NbCr2Ta3C6 (niobium chromium tantalum carbide) (P3); DFT-PBE; computed energy band gap: 0.0 eV
LaTaO4 (lanthanum tantalum oxide) (P-4m2); DFT-PBE; average volume per atom: 13 Å³/atom [experimental value: LaTaO4 (Cmc21): volume 13.70 Å³/atom (diffraction)]
Ga7AlP3As5 (Cm), -0.8% biaxial strain in the (001) plane; r²SCAN+D3(BJ); computed E_g (direct): 1.458 eV
CaBiI (calcium bismuth iodide) (Fmmm); DFT-PBE; lattice constant a: 7.183 Å; lattice parameter b: 9.675 Å; cell length c: 11.97 Å; density: 6.005 g/cm³; mean nearest-neighbor separation: 3.152 Å; shortest Bi nearest-neighbour distance: 3.101 Å
CdMg2ZnS3Se (Cm); DFT (LDA); electron effective mass: 0.17 m_e
K2O6BrCl (R3m); HSEsol; computed E_g (direct): 5.831 eV
B1 PbS, -1.2% uniaxial strain along [001]; LDA+SOC (remark: doubtful: the gap is so narrow that the bands may be crossed or inverted); computed energy band gap: 0.1 eV [experimental value: unstrained PbS (galena, Fm-3m): band gap 0.4 eV]
WSTe (R3m), +2.25% shear strain between [0001] and [1-100]; PBE+D3(BJ); ΔE vs. the undeformed cell: 1.022 meV atom⁻¹; τ_shear: 0.736 GPa
AlB3As4 (P-43m), -1.5% biaxial strain in the (001) plane; DFT-HSE06; computed E_g (direct): 1.457 eV
Ti3Nb3C4 (titanium niobium carbide) (P-3m1), at 10 GPa; DFT-r2SCAN; volume strain ε_V: -4.808 %
Rb2AuInI6 (P4/mmm); DFT-PBE; average volume per atom: 43 Å³/atom
Rb2S3 (rubidium sulfide) (Cmc21); PET-MAD-S 1.6 (machine-learned potential); average volume per atom: 31 Å³/atom [experimental value: volume 30.28 Å³/atom (diffraction)]
ilmenite-type ZnSnO3, +0.5% biaxial strain in the (10-10) plane; rigid-ion Morse (force field); average volume per atom: 11 Å³/atom
Co4BC (I422), spins ferromagnetic; LDA (VWN); total magnetic moment per atom: 0.5 μB/atom
rutile MgF2 (P42/mnm), +0.8% uniaxial strain along [110]; PBEsol+D3; average volume per atom: 11 Å³/atom [experimental value: unstrained MgF2 (P42/mnm): volume 10.73 Å³/atom (diffraction)]
WNi (P4/mmm); DFT (LDA); ΔE_f: 0.0 eV/atom